First-principles data

| Compound | Symmetry | System | Functional | Remark | Result | measured |
|---|---|---|---|---|---|---|
| yttrium indium gallium arsenide YInGaAs3 | #12 | - | DFT (PBE) | - | cell volume per atom 23 Å³ per atom | - |
| strontium scandium lead oxide SrSc2PbO6 | #123 | at 3 GPa | DFT (PBEsol) | - | cell volume per atom 13 Å³ per atom | - |
| MoSiC2 | P3m1 | - | DFT-LDA | doubtful | density of states within about 0.2 eV of the Fermi energy 0.274 states/eV per atom | - |
| hafnium niobium nitride Hf2NbN3 | #164 | - | DFT (PBE) | - | ρ 11.96 g/cm3; mean nearest-neighbour (NN) spacing 2.233 Å; unit-cell parameter a 3.188 Å; c-axis length 7.756 Å; average Hf-site bond length (6 nearest neighbors) 2.246 Å | - |
| Ti-Mo compound TiMo2 | #139 | - | PET-OMat-S (machine-learned potential) | - | bulk modulus B0 189 GPa | - |
| yttrium gallium oxide YGaO3 | #12 | - | DFT (PBEsol) | - | bulk modulus B0 151 GPa | - |
| cesium titanium bromide CsTiBr3 | #194 | +2% uniaxial strain along [1-100] | DFT (PBE) | - | cell volume per atom 34 Å³ per atom | unstrained CsTiBr3 (P63/mmc): volume = 32.27 Å³/atom (diffraction) |
| mercury zinc telluride HgZn4Te5 | #119 | - | DFT (PBEsol) | - | E_form -0.3 eV atom⁻¹ | - |
| ZrSiC2 | #186 | -1% biaxial strain in the (10-10) plane | DFT (PBEsol) | - | c-axis length 10.72 Å; ρ 4.560 g/cm3; mean nearest-neighbour (NN) spacing 1.941 Å; smallest first-neighbour distance of silicon 1.847 Å; longest Si–neighbour distance in the first coordination sphere 2.013 Å; strain perpendicular to the (10-10) plane 0.833 % | - |
| B2PN | #115 | -2.4% biaxial strain in the (001) plane, other dimensions held | DFT (PBEsol) | - | strain energy per atom 18.45 meV atom⁻¹; direction-averaged in-plane stress σip (positive for tension) -14.75 GPa | - |
| SnSiO4 | C2 | -1.5% uniaxial strain along [010] | DFT (PBEsol) | - | unit-cell parameter a 5.271 Å; unit-cell parameter b 9.171 Å; c-axis length 8.960 Å; ρ 3.233 g/cm3; mean nearest-neighbour (NN) spacing 1.700 Å; smallest first-neighbour distance of tin 1.916 Å | - |
| Ti4Si3Ge | #10 | +2% biaxial strain in the (100) plane, other dimensions held | PBEsol+SOC | - | density of states within about 0.2 eV of the Fermi energy 0.551 states/eV per atom | - |
| Cu4In3Sn | Pmm2 | -1.2% uniaxial strain along [001] | MACE-MPA-0 (machine-learned potential) | - | cell volume per atom 18 Å³ per atom | - |
| rock-salt vanadium mononitride | - | - | SevenNet-0 (machine-learned potential) | without LO-TO splitting | ω_max(Γ) 272 cm-1 | - |
| In2Ga2SbP3 | #35 | - | DFT (PBE) | - | longest P–neighbour distance in the first coordination sphere 2.608 Å | - |
| lead manganese mercury oxide Pb2MnHgO4 | #123 | at 5 GPa | HSE06 hybrid DFT | - | magnetization M 0.0 μB per atom | - |